Computed values

When wurtzite GaN (space group P63mc) (+1.2% uniaxial strain along [1-100]) is calculated with DFT (r2SCAN), the calculated smallest direct gap is 2.233 eV. In experiments on unstrained GaN (wurtzite, P63mc), the band gap is 3.4 eV (optical).
We ran DFT (LDA) on cubic antiperovskite Na₃TeH and found that its calculated VBM–CBM gap is 2.5 eV.
When Cd₂HgZn₃S₆ (space group P3m1, no. 156) is calculated with Stillinger-Weber (force field), the mean atomic volume is 22 Å³/atom.
We ran PET-OMAD-S (machine-learned potential) on Ta₂InC (space group R3m, no. 160) (same cell size and shape as Hf₂InC) (remark: without LO-TO splitting) and found that its ω_max(Γ) is 615 cm⁻¹.
We ran SOGGA11 on blue gold (AuIn₂) (uniaxial strain ε = +1.5% along [110]) (remark: without LO-TO splitting) and found that its ω_max(Γ) is 125 cm⁻¹.
When MgYCu₄ (space group F-43m, no. 216) (same cell size and shape as MgYCo₄) is calculated with hybrid DFT (HSE06) (remark: without LO-TO splitting), the ω_max(Γ) is 259 cm⁻¹.
We ran DFT (LDA) on Sc₂InAlN₄ (space group Cmmm, no. 65) (-1% (100) biaxial strain) and found that its strain energy per atom is 3.305 meV per atom and its mean in-plane stress σ∥ (positive = tensile) is -5.079 GPa.
We ran DFT-PBEsol on alpha-Si₃N₄ and found that its ΔEf is -1.2 eV per atom. Experiment gives Si3N4 (P31c) a formation enthalpy of -828.9 kJ/mol (α).
We ran r2SCAN+rVV10 on TaMo2CrO6 (space group R3) (remark: doubtful) and found that its calculated VBM–CBM gap is 0.0 eV.
When η-AuSn₄ (space group Ccce, no. 68) (uniaxial strain ε = +0.8% along [001]) is calculated with DFT (r2SCAN), the distance from gold to the furthest atom in its first coordination sphere is 2.907 Å and the average Poisson strain is -0.223 %.
When Sr₂MgTe₃ (space group P-3m1, no. 164) is calculated with DFT-PBEsol (remark: without LO-TO splitting), the ω_max(Γ) is 220 cm⁻¹.
We ran DFT (r2SCAN) on LaAuCuGa (space group R3m, no. 160) and found that its D_calc is 9.235 g/cm^3, its mean NN distance is 2.712 Å, its cell parameter a is 4.389 Å and its mean distance d_avg of the 7 nearest atoms from the Au site is 2.810 Å.
When Ca₂Ga₃Al (space group Cm, no. 8) is calculated with r2SCAN+D3(BJ), the ΔEf is -0.5 eV per atom.
We ran MS2 on zinc-blende SiGe (space group F-43m) (+2.25% uniaxial strain along [110]) and found that its mean atomic volume is 22 Å³/atom.
We ran DFT-PBEsol on TaNbW2C2 (space group Pm) and found that its lowest optical phonon frequency at Γ (imaginary shown as negative) is 132.5 cm⁻¹, its electron-phonon interaction constant lambda is 0.337 and its mean free path le of conduction electrons at 300 K is 9.496 nm.
We ran DFT-PBEsol on Gd₃InO (space group P-4m2, no. 115) and found that its GH is 51.01 GPa, its E_VRH is 127.2 GPa, its single-crystal elastic constant C11 is 157.8 GPa, its single-crystal elastic constant C12 is 45.44 GPa, its single-crystal elastic constant C13 is 47.76 GPa and its single-crystal elastic constant C33 is 156.6 GPa.